Cu2SSe (P3m1), -0.75% biaxial strain in the (0001) plane by SevenNet-0 (machine-learned potential) => energy relative to the unstrained structure 0.918 meV atom⁻¹, mean in-plane stress σ_∥ (positive = tensile) -1.049 GPa
CsCl-type RhMg by PBE (remark: doubtful) => N(E) within ~0.2 eV of E_F 0.635 states/eV per atom
3C-silicon carbide, -3% (110) biaxial strain by PBEsol => static k value 10; vs measured: unstrained SiC (3C, F-43m): static permittivity = 9.7 (300 K)
NaAgTa2O6 (R3), at 2 GPa by PBE => electron effective mass m* 0.47 m_0
rutile iridium oxide by r2SCAN => volume per atom 11 Å3/atom; vs measured: volume = 10.68 Å³/atom (diffraction)
lanthanum bismuthide (LaBi) (Fm-3m), lattice fixed to that of LaSb by PBEsol => N(E) within ~0.2 eV of E_F 0.163 states/eV per atom, average band velocity magnitude at E_F 5.492 10⁵ m/s, Hill shear modulus 30.68 GPa, E_Hill 79.48 GPa, C11 164.4 GPa, C12 14.80 GPa
NaSrCoF6 (P1) by r2SCAN => maximum local spin moment 3.250 μB
FeB-type titanium monoboride by PBEsol => N(E) within ~0.2 eV of E_F 0.495 states/eV per atom
Pb2BiTaO6 (P4/mmm) by LDA => volume per atom 15 Å3/atom
VSnS4, sheet, +1% biaxial strain in its plane by PBEsol => magnetic moment per atom 0.1 μB/atom
Ga2BN3 (R3) by PBEsol => electron effective mass m* 0.33 m_0
Hg1 Mg1 O8 W2 (P2) by PBE (remark: doubtful) => electron effective mass m* 1.72 m_0